formula & space group & system & theory & remark & result & experiment \\
\hline
Ti$_{4}$SnS$_{5}$Se$_{5}$ & P3m1 & - & r2SCAN+rVV10 & - & ΔE$_{f}$ -1.24 eV/atom & - \\
CdSiO3 & R-3 & - & DFT (r2SCAN) & - & volumetric mass density 6.054 g cm⁻³; mean nearest-neighbour distance 1.864 Å; cell length a 4.875 Å; lattice constant c 15.07 Å; ⟨d⟩ from the Si site to its 6 NNs 1.804 Å & CdSiO3 (monoclinic, P21/c): density = 5.1 g/cm³ (298 K) \\
δ-TiCu & - & - & MACE-MPA-0 (machine-learned potential) & - & average volume per atom 14.4 Å³ per atom & volume = 14.08 Å³/atom (diffraction) \\
TaWSSe$_{3}$ & P3m1 & - & r2SCAN+D3(BJ) & without LO-TO splitting & highest Γ-point phonon frequency 377 1/cm & - \\
NbV7Ru4 & Cm & - & DFT (r2SCAN) & - & bulk modulus 245 GPa & - \\
lithium calcium phosphide Li$_{4}$CaP$_{2}$ & R$\bar{3}$m & - & GAM & - & mean high-frequency relative permittivity 7.895; static refractive index n(0) averaged over directions 2.810; Δn (n$_{e}$ − n$_{o}$) 0.190 & - \\
9R-barium ruthenium trioxide & - & -1.2% [11$\bar{2}$0] uniaxial strain & DFT (r2SCAN) & - & average volume per atom 13.6 Å³ per atom & unstrained BaRuO3 (R-3m): volume = 13.78 Å³/atom (diffraction) \\
Sn$_{4}$Ge$_{7}$Si & P3m1 & biaxially strained by -3% in the (0001) plane & GAM & - & density of states N(E) averaged over approximately E$_{F}$ ± 0.4 eV 0.178 states/eV per atom & - \\